rocksalt CdTe (space group Fm3̄m, No. 225) by r2SCAN => V/N 28.0 Å³/atom; vs measured: CdTe (F-43m): volume = 34.01 Å³/atom (diffraction)
Cu3 P1 Sb1 (space group Pmm2, No. 25) by PBE => V/N 17.3 Å³/atom
Bi2Se3O10 (space group C2/c) by PET-MAD-S 1.6 (machine-learned potential) => V/N 14.9 Å³/atom; vs measured: volume = 14.59 Å³/atom (173 K, diffraction)
Ba1 S3 Zr1 (space group P6₃/mmc, No. 194) by PBEsol => V/N 24.9 Å³/atom